Calculations on TaTiWC3 (#107) with DFT-PBEsol yield a formation energy of -0.54 eV/atom.
Experiment gives unstrained Hf (P63/mmc) a volume of 22.38 Å³/atom (diffraction). Calculations on hcp Hf (P63/mmc) (+2% biaxial strain in the (0001) plane) with AM05 yield a volume of 22.1 Å³/atom.
With DFT-PBEsol, we obtain for hexagonal La2O2S (P-3m1) (at 4 GPa) a bulk modulus of 126 GPa.
Calculations on Heusler LuCu2In (Fm-3m) (on the lattice of ZrCu2In) with DFT-PBEsol yield a density of states within about 0.2 eV of the Fermi level of 0.315 states/eV per atom and a mean Fermi velocity of 7.192 10⁵ m/s.
With DFT-PBE, we obtain for ordered In0.5Ga0.5Sb (#123) (remark: without LO-TO splitting) a highest zone-center phonon frequency of 147 cm-1.
Experimentally, ZnSe (F-43m) has a shear modulus of 29.1 GPa, a Young's modulus of 71 GPa (polycrystal), a C11 of 81 GPa (cubic ZnS structure), a C12 of 48.8 GPa (cubic, 293 K), a C44 of 39.2 GPa (zinc blende) and a Poisson's ratio of 0.28 (sphalerite, CVD material). With DFT (LDA), we obtain for ZnSe a shear modulus (Hill average) of 31.47 GPa, a Young's modulus (Hill average) of 82.42 GPa, an elastic constant C11 of 98.56 GPa, an elastic constant C12 of 58.94 GPa, an elastic constant C44 of 42.92 GPa and a Poisson's ratio (Hill average) of 0.310.
With DFT-r2SCAN, we obtain for NbMo2 (#139) a volume of 16.4 Å³/atom.
In experiments on CdS (P63mc) at ambient pressure, the volume is 25.12 Å³/atom (diffraction). With PBE+D4, we obtain for wurtzite CdS (at p = 4 GPa) a volume of 23.7 Å³/atom.
With DFT-PBE, we obtain for BaPb3Se4 (#221) a hole mass (harmonic mean over directions) of 0.173 m_e, a shear modulus (Hill average) of 23.04 GPa, a Young's modulus (Hill average) of 58.60 GPa, an energy of mixing from BaSe and PbSe in the Fm-3m structure of 17.94 meV/atom, a Poisson's ratio (Hill average) of 0.272 and a longitudinal speed of sound in a polycrystal of 3.241 km/s.
In experiments on TaC (Fm-3m) at ambient pressure, the volume is 11.04 Å³/atom (diffraction). With CHGNet 0.3.0 (machine-learned potential), we obtain for cubic TaC (at p = 12 GPa) a volume of 10.8 Å³/atom.
With rSCAN, we obtain for K4HBr3 (#221) (remark: doubtful: it includes the strain energy of another functional's geometry) a formation energy of -1.56 eV/atom.
With DFT (LDA), we obtain for YAuO2 (#194) a volume of 15.7 Å³/atom.